Crystal  Space group  Method  Result  observed
Nb2Cs3AsSe11  Cc  HSE06+D3  calculated minimum vertical gap between the valence and conduction bands 2.04 eV  -
In4Ba5Te4S7  Imm2  AM05  mean atomic volume 31.4 Å³/atom  volume 31.43 Å³/atom (293 K, diffraction)
defect chalcopyrite HgGa2S4  I-4  HSE06, corrected for spin-orbit coupling  calculated minimum vertical gap between the valence and conduction bands 2.63 eV  smallest direct gap 2.84 eV (thiogallate, 300 K, optical)
Na2ZnGe2Se6  I4/mcm  r2SCAN+rVV10  ΔHf -0.72 eV per atom  -
bixbyite Dy2O3  -  optB86b-vdW  mean atomic volume 14.9 Å³/atom  volume 15.01 Å³/atom (diffraction)
L12 FeNi3  Pm-3m  PBE0  a 3.556 Å  a = 3.552 Å (ordered Cu3Au type)
potassium tungsten oxide K2WO4  C2/m  AM05  mean atomic volume 18.9 Å³/atom  volume 18.36 Å³/atom (diffraction)
PbAlO(BO3)  Pnma  DFT (r2SCAN)  elastic stiffness constant C66 61.9 GPa  -
Ba2HgS5  Pnma  PBE0  calculated minimum vertical gap between the valence and conduction bands 3.44 eV  -
rock-salt ZrC  Fm-3m  DFT (PBEsol)  isotropic shear modulus 171 GPa; aggregate Young's modulus 413 GPa; effective isotropic Poisson ratio 0.210; elastic stiffness constant C11 499 GPa; elastic stiffness constant C12 106 GPa; elastic stiffness constant C13 106 GPa  shear modulus 178 GPa (B1, 300 K), Young's modulus 400 GPa (ceramic, typical value), Poisson's ratio 0.191, C11 470 GPa (rock salt (B1)), C12 98.7 GPa (single crystal, 298 K, carbon-deficient, ZrC0.89 to ZrC0.94)
monoclinic Cu2GeS3  Cc  DFT (r2SCAN)  elastic stiffness constant C33 143 GPa; elastic stiffness constant C44 30.7 GPa; elastic stiffness constant C66 42.5 GPa  -
Th3P4-type La3Te4  -  vdW-DF2  mean atomic volume 36.2 Å³/atom  volume 31.79 Å³/atom (diffraction)